First-principles data

Al₄AsSb₃ (R3m) by PET-MAD-S 1.6 (machine-learned potential) => lowest ω_opt(Γ) (< 0 if imaginary) 43.60 cm⁻¹, Tr(κ_L)/3 at 300 K 30.71 W/(m K), lattice thermal conductivity κ_⊥ (normal to c) at 300 K 33.97 W/(m K), orientation-averaged phonon thermal conductivity at 300 K for isotopically pure material 31.29 W/(m K)
GaHSiSr (P3m1), -1% biaxial strain in the (0001) plane by r²SCAN+D3(BJ) => strain energy per atom 2.471 meV atom⁻¹, average in-plane stress (σ_xx + σ_yy)/2 (tensile > 0) -1.919 GPa
wurtzite OZn (P6₃mc), at 2 GPa by HSE06@PBE => calculated smallest valence-to-conduction band gap at the same k-point 2.599 eV; vs measured: OZn (wurtzite, P63mc) at ambient pressure: band gap 3.37 eV (bulk)
hexagonal Na₃Sb (P6₃/mmc), +2% biaxial strain in the (0001) plane by DFT (r2SCAN) => volume per atom 30.1 Å3/atom; vs measured: unstrained Na3Sb (P63/mmc): volume 29.48 Å³/atom (diffraction)